DFT results

crystal  space group  system  method  linear-response Curie temperature TC [K]  experiment
TiMn2Ge2  I4/mmm  transition: Curie  PBE linear response, Monte Carlo  416  -
L12 MnNi3  No. 221  transition: Curie  PBE linear response, Monte Carlo  882  Curie temperature = 470 °C (atomically ordered)
quadruple perovskite CaCu3Mn4O12  -  transition: Curie  PBE+U linear response, Monte Carlo  152  Curie temperature = 355 K (A-site-ordered perovskite)
NbMn2Co4Si  No. 123  transition: Curie  PBE linear response, Monte Carlo  907  -
Ni3Fe3Se5S3  No. 8  transition: Curie  r2SCAN linear response, Monte Carlo  978  -
FeV2Se4  No. 109  transition: Curie  PBE linear response, Monte Carlo  219  -
Be4MnN4F  No. 82  transition: Curie  r2SCAN linear response, Monte Carlo  60  -
Sr2CrOsO6  No. 148  transition: Curie  r2SCAN linear response, Monte Carlo  565  Curie temperature = 725 K (roughly, by SQUID magnetometry, on a polycrystal)
MnFe2O4  Imma  transition: Curie  PBE+U linear response, Monte Carlo  628  MnFe2O4 (spinel): Curie temperature = 573 K (bulk)
RbNiFeF6  F-43m  transition: Curie  r2SCAN linear response, Monte Carlo  332  -
CuFeF6  P21/c  transition: Curie  PBE+U linear response, Monte Carlo  589  -
FeVF6  No. 148  transition: Curie  r2SCAN linear response, Monte Carlo  217  -